{"formula": "FeAsO4", "sg": "I-4", "xc": "r²SCAN+U", "volume [A^3/atom]": 17.8, "experiment": "FeAsO4 (P21/c): volume = 12.36 Å³/atom (diffraction)"}
{"formula": "BiAsSe3", "sg": "P21/c", "xc": "r²SCAN+D4", "volume [A^3/atom]": 27.6}
{"formula": "delafossite YCuO2", "sg": "R-3m", "xc": "r²SCAN+U", "volume [A^3/atom]": 15.3}
{"formula": "Nb2O5", "sg": "Pmmn", "xc": "r²SCAN+rVV10", "volume [A^3/atom]": 13.9, "experiment": "Nb2O5 (C2/c): volume = 11.91 Å³/atom (diffraction)"}
{"formula": "Al7As4PS3", "sg": "Pmc21", "xc": "r²SCAN+rVV10", "volume [A^3/atom]": 22.4}
{"formula": "Hf5In2B8", "sg": "P-6m2", "xc": "r²SCAN", "volume [A^3/atom]": 12.5}
{"formula": "Ce2Lu2O7", "sg": "Fd-3m", "xc": "r²SCAN", "volume [A^3/atom]": 13.8}
{"formula": "CrB-type CaSi", "sg": "Cmcm", "xc": "r²SCAN", "volume [A^3/atom]": 23.6, "experiment": "volume = 24.22 Å³/atom (diffraction)"}
{"formula": "K2Ca2(SO4)3", "sg": "P212121", "xc": "r²SCAN", "volume [A^3/atom]": 14.4}
{"formula": "Zn3CrN4", "sg": "Pmn21", "xc": "HSE", "volume [A^3/atom]": 11.4}
{"formula": "Ca8Ni15O21(BO5)(O2)7", "sg": "P1", "xc": "r²SCAN+U", "volume [A^3/atom]": 12.8}
{"formula": "Li2MgO2", "sg": "Pmma", "xc": "HSE", "volume [A^3/atom]": 10.1}
{"formula": "BiCdO2Br", "sg": "P21/m", "xc": "r²SCAN+D4", "volume [A^3/atom]": 19.9}
{"formula": "YAlI6", "sg": "Fdd2", "xc": "r²SCAN+rVV10", "volume [A^3/atom]": 39.1}
{"formula": "Ni2SiO4 olivine", "xc": "r²SCAN+U", "volume [A^3/atom]": 10.2, "experiment": "volume = 10.10 Å³/atom (298 K, diffraction)"}
{"formula": "RbNb16Si4Te16", "sg": "P4/m", "xc": "r²SCAN+rVV10", "volume [A^3/atom]": 28.3}
{"formula": "FeAsO3", "sg": "C2/m", "xc": "r²SCANh", "volume [A^3/atom]": 17.8}
{"formula": "LaHf2N3", "sg": "Immm", "xc": "GGA-PBEsol", "volume [A^3/atom]": 14.0}
{"formula": "LiGdMg2(BF4)8", "sg": "P-1", "xc": "r²SCAN+rVV10", "volume [A^3/atom]": 11.1}
{"formula": "AgSbO3", "sg": "P23", "case": "non-spin-polarized", "xc": "r²SCAN", "volume [A^3/atom]": 13.7, "experiment": "AgSbO3 (Fd-3m): volume = 13.44 Å³/atom (298 K, diffraction)"}
{"formula": "Bi12RhTa2ReO28", "sg": "P1", "xc": "HSE", "volume [A^3/atom]": 15.0}
{"formula": "AgPd7O12", "sg": "P2/m", "xc": "r²SCAN", "volume [A^3/atom]": 11.3}
{"formula": "NiMnO2", "sg": "R-3m", "xc": "r²SCAN", "volume [A^3/atom]": 9.8}
{"formula": "LiTi3CN3", "sg": "Pm-3m", "xc": "r²SCAN", "volume [A^3/atom]": 9.3}